First-principles data

When InBN2 (R3m) (at 10 GPa) is calculated with GW (G0W0@PBE), the theoretical bandgap is 1.7 eV.

When Sr2HfTiO6 (P4/m) (-1% uniaxial strain along [001]) is calculated with SevenNet-0 (machine-learned potential), the energy difference ΔE with respect to the unstrained lattice is 1.148 meV per atom and the uniaxial stress (+ tensile, − compressive) is -2.816 GPa.

When AuB3P3 (#6) is calculated with PET-MAD-S 1.6 (machine-learned potential), the average volume per atom is 17 Å^3/atom.

We ran rev-vdW-DF2 on SnPbO2 (#99) (+1.5% axial strain along [110] at fixed cross-section) and found that its average nearest-neighbor distance ⟨dNN⟩ is 2.267 Å, its shortest Sn–neighbor distance in the first coordination shell is 2.234 Å and its longest Sn–X distance (X = first-shell neighbor) is 2.234 Å.

When D022 Pt3V (#139) (-3% uniaxial strain parallel to [110]) is calculated with GGA-PBEsol, the density of electronic states g(E) within roughly 0.2 eV on either side of the Fermi level is 0.886 states/eV per atom, the mean Fermi velocity ⟨vF⟩ is 3.323 10⁵ m/s, the spin polarisation near the Fermi level is 24.43 %, the largest local spin magnetic moment μ_spin is 0.531 Bohr magnetons, the energy difference ΔE with respect to the unstrained lattice is 17.23 meV per atom and the uniaxial stress (+ tensile, − compressive) is -13.31 GPa. Experiment gives unstrained Pt3V (phase not stated) an ordered moment of 1 μB (for V, 1.7 K, atomically ordered).

We ran GGA-PBEsol on Sn4PbSe5 (#139) and found that its average volume per atom is 27 Å^3/atom.

We ran r²SCAN on Sb (Cmmm) and found that its mass per unit volume is 6.870 g/cc, its average nearest-neighbor distance ⟨dNN⟩ is 3.086 Å, its a-axis length is 4.355 Å, its b-axis length is 4.380 Å, its c is 3.086 Å and its closest interatomic contact involving antimony is 3.086 Å. In the lab, Sb (R-3m) shows a density of 6.6 g/cm³ (specific gravity).

We ran GGA-PBE on LiC (#71) ((100) biaxial strain, ε = -0.75%) and found that its longest Li–X distance (X = first-shell neighbor) is 2.545 Å and its lattice strain perpendicular to the (100) planes is 0.240 %.

When Co3NiCu3Zn (P-6m2) is calculated with GGA-PBE, the theoretical bandgap is 0.0 eV.

We ran AM05 on La2TiAl3O9 (Cmmm) and found that its net magnetization is 0.1 Bohr magnetons per atom.

When GaTlPAs (#156) is calculated with PBE+D3(BJ) (remark: doubtful), the density of electronic states g(E) within roughly 0.2 eV on either side of the Fermi level is 0.037 states/eV per atom.

We ran PET-MAD-S 1.6 (machine-learned potential) on Mo3Hf2SiCN3 (#44) and found that its E_form is -0.6 eV per atom.

We ran GGA-PBEsol on Ba (Im-3m) and found that its density of electronic states g(E) within roughly 0.2 eV on either side of the Fermi level is 1.224 states/eV per atom, its mean Fermi velocity ⟨vF⟩ is 3.993 10⁵ m/s, its GH is 6.46 GPa, its VRH-averaged elastic modulus E is 15.76 GPa, its C11 is 12.99 GPa and its C12 is 7.55 GPa. In the lab, it shows a shear modulus of 4.86 GPa (bcc, 298 K, annealed), a Young's modulus of 12.4 GPa (bcc), a C11 of 12.6 GPa (single crystal) and a C12 of 8 GPa (single crystal).

When ordered CoGe0.5Si0.5 (#4) (+2.4% axial strain along [001] at fixed cross-section) is calculated with GGA-PBEsol, the average nearest-neighbor distance ⟨dNN⟩ is 2.326 Å, the shortest Si–neighbor distance in the first coordination shell is 2.307 Å and the longest Si–X distance (X = first-shell neighbor) is 2.843 Å.

We ran PET-OMAD-S (machine-learned potential) on Al4SnZnO8 (#12) ((001) biaxial strain, ε = +0.75%) and found that its average volume per atom is 11 Å^3/atom.

When MoCr3O8 (P2/m) is calculated with PET-OMat-S (machine-learned potential), the GH is 90.67 GPa, the VRH-averaged elastic modulus E is 234.7 GPa, the Poisson's ratio from the Hill-averaged bulk and shear moduli is 0.294, the aggregate compressional wave velocity VP is 7.898 km s⁻¹, the isotropic aggregate VS is 4.264 km s⁻¹ and the θD^el is 646.2 K.

When SrBa2O3 (#164) (at 4 GPa) is calculated with rigid-ion Morse (force field), the average volume per atom is 18 Å^3/atom.

We ran GGA-PBE on alpha-cesium lead triiodide (#221) and found that its average volume per atom is 53 Å^3/atom. In experiments on CsPbI3 (Pnma), the volume is 47.46 Å³/atom (295 K, diffraction).

We ran GGA-PBE on SnRuSr2O6 (#124) (remark: doubtful: it includes the strain energy of another functional's geometry) and found that its relative energy E_rel (reference: I4/m ordering) is -8.588 meV per atom.

We ran r2SCANh on Pb3SnSe2Te2 (#6) and found that its theoretical bandgap is 1.0 eV.

We ran PBE+D3(BJ) on In6SbAs2P3 (#157) and found that its average volume per atom is 28 Å^3/atom.

When HfSnO4 (P-4m2) (at 20 GPa) is calculated with GGA-PBE, the a-axis length is 3.505 Å, the c is 5.147 Å, the mass per unit volume is 9.484 g/cc, the average nearest-neighbor distance ⟨dNN⟩ is 2.022 Å and the average Sn-site bond length (4 nearest neighbors) is 2.026 Å.

When FeLaS3 (#160) (at 4.5 GPa) is calculated with GGA-PBE, the theoretical bandgap is 0.0 eV.

When AgAuPd2 (#12) is calculated with GGA-PBE, the electronic density of states at the Fermi level N(EF) is 0.571 states/eV per atom and the mean Fermi velocity ⟨vF⟩ is 5.290 10⁵ m/s.

We ran DFT-LDA on TiCl2Br2 (#65) and found that its average volume per atom is 33 Å^3/atom.

When Co3ZnN (Pm-3m) is calculated with GGA-PBE, the density of electronic states g(E) within roughly 0.2 eV on either side of the Fermi level is 0.863 states/eV per atom, the spin polarisation near the Fermi level is -32.86 % and the largest local spin magnetic moment μ_spin is 0.987 Bohr magnetons.

When Ge2In2STe4 (#8) is calculated with GGA-PBEsol, the density of electronic states g(E) within roughly 0.2 eV on either side of the Fermi level is 0.302 states/eV per atom.

When YTaO4 (P-4m2) is calculated with RPBE (remark: doubtful), the electron band mass is 0.72 m0.

When PdSe (palladium(II) selenide) (#84) is calculated with MACE-MPA-0 (machine-learned potential), the average volume per atom is 21 Å^3/atom. In the lab, PdSe (P42/mbc) shows a volume of 19.50 Å³/atom (153 K, diffraction).

When Zn2GeHfO6 (#146) ((0001) biaxial strain, ε = +0.8%) is calculated with HSE, the theoretical lowest direct band-gap energy E_dir is 4.695 eV.

We ran HSE on FePS3 (iron phosphorus trisulfide) (#12) ((001) biaxial strain, ε = -2.4%) (remark: not the ground state) and found that its theoretical lowest direct band-gap energy E_dir is 2.694 eV and its largest local spin magnetic moment μ_spin is 3.484 Bohr magnetons. Measurements on unstrained FePS3 (monoclinic layered, C2/m) find an ordered moment of 4.52 μB (single crystal, for Fe, 2 K, single-crystal neutron diffraction).

We ran HSE06@PBE on Al2GeSiO7 (#8) ((001) biaxial strain, ε = -2.25%) and found that its theoretical lowest direct band-gap energy E_dir is 5.621 eV.